First-principles data

Ag3Sn3Ge2P6 [I-43m, No. 217] by r2SCAN+rVV10 → volume 22.0 Å³/atom
Ga2AlV3O12 [C2/m, No. 12] by r2SCAN+U → volume 11.1 Å³/atom
ThCr2Si2-type BaPd2As2 by DFT-LDA → volume 20.0 Å³/atom
rock-salt scandium monosulphide by r2SCAN meta-GGA → volume 17.7 Å³/atom [measured: volume 17.23 Å³/atom (diffraction)]
Li2Sn2Te3 [R-3m, No. 166] by HSE06+D3 → volume 26.7 Å³/atom
K7CN2 [C2/m, No. 12] by r2SCAN meta-GGA → volume 49.0 Å³/atom
Ca9Zr5Sn4N18 [C2/m, No. 12] by r2SCAN+rVV10 → volume 13.1 Å³/atom
Li2Mg2S3 [P63/mmc, No. 194] by HSE06+D3 → volume 15.5 Å³/atom